DFT results

[r²SCAN+rVV10] RbAg5Se3 (P4/nbm): mean atomic volume = 22.2 Å3/atom [expt.: volume = 22.83 Å³/atom (diffraction)]
[HSEsol] Ca1 N2 Ti1 (I4̄2d, tetragonal): mean atomic volume = 13.9 Å3/atom [expt.: Ca1 N2 Ti1 (Pmmn): volume = 13.41 Å³/atom (293 K, diffraction)]
[DFT-PBE] Cu1 Mn2 Na3 S4 (I4̄2m, tetragonal): mean atomic volume = 22.7 Å3/atom
[DFT-r2SCAN] BaNiGe (Pnma): mean atomic volume = 25.2 Å3/atom [expt.: volume = 25.03 Å³/atom (293 K, diffraction)]